Simulation summary

HSE06@PBE run on monoclinic zirconia (#14), 6 GPa finished: calculated energy band gap = 5.9 eV [observed: ZrO2 (P21/c) at ambient pressure: band gap = 5.5 eV]
r²SCAN run on AlBN₂ (#156), ε_[11̄00] = -1.5%, uniaxial (remark: doubtful) finished: electron effective mass = 0.49 m₀
PBE0@PBE run on LaSF (P4/nmm) finished: calculated energy band gap = 3.2 eV [observed: optical gap = 3.0 eV (tetragonal, PbFCl type, diffuse reflectance)]
PBEsol run on AgCuAl (#216) (remark: without LO-TO splitting) finished: highest phonon wavenumber at q = 0 (without LO–TO splitting) = 244 cm⁻¹
SCAN run on rock-salt magnesium selenide finished: calculated direct band gap = 3.436 eV [observed: MgSe (zinc blende, F-43m): band gap = 4.05 eV (300 K)]
LDA run on ordered Mg₀.₅Zn₀.₅O (#166), +1.5% (0001) biaxial strain finished: strain energy = 4.593 meV/atom, ⟨σ∥⟩ (tension positive) = 5.510 GPa
r²SCAN run on ZrNb₂C₃ (#164) finished: mean atomic volume = 12 A^3/atom
PBEsol run on GaBAs₂ (#160) finished: mean atomic volume = 18 A^3/atom
PBE run on ordered Ti₀.₂₅Zr₀.₇₅N (#123) finished: formation energy = -1.7 eV per atom
PET-OMAD-S (machine-learned potential) run on CaI₂ (calcium iodide) (#58) finished: mean atomic volume = 40 A^3/atom
PBEsol run on Hf₂CO (#166) finished: ρ × λ (directional average) = 12.21 10⁻¹⁶ Ω m², in-plane ρλ product = 9.482 10⁻¹⁶ Ω m², c-axis resistivity scaling figure of merit (ρ0λ) = 28.70 10⁻¹⁶ Ω m², νH = 0.269, aggregate compressional wave velocity VP = 5.398 km s⁻¹, shear sound speed (polycrystalline) = 3.032 km s⁻¹
PBEsol run on ordered Ga₀.₅Al₀.₅N (#160) finished: lowest q = 0 optical phonon frequency ν_opt (minus sign if imaginary) = 175.4 cm⁻¹, mean κ_lat (T = 300 K) = 143.2 W/(m K), κL perpendicular to c at room temperature = 160.9 W/(m K), lattice thermal conductivity parallel to c (300 K) = 107.9 W/(m K), Tr(κL)/3 at room temperature with zero isotopic mass variance = 155.1 W/(m K)
PET-OMAD-S (machine-learned potential) run on TiWRhCu (#99) finished: mean atomic volume = 14 A^3/atom
r2SCAN+rVV10 run on ordered In₀.₅Al₀.₅P (#156) finished: orientationally averaged effective hole mass (harmonic average) = 0.335 m₀
GLLB-SC run on MgCN₂ (magnesium cyanamide) (#166), biaxially strained by +2.4% in the (0001) plane, cell otherwise fixed finished: orientationally averaged effective hole mass (harmonic average) = 1.295 m₀
EAM (force field) run on B2 CoAl (Pm-3m), at 6 GPa (remark: without LO-TO splitting) finished: highest phonon wavenumber at q = 0 (without LO–TO splitting) = 404 cm⁻¹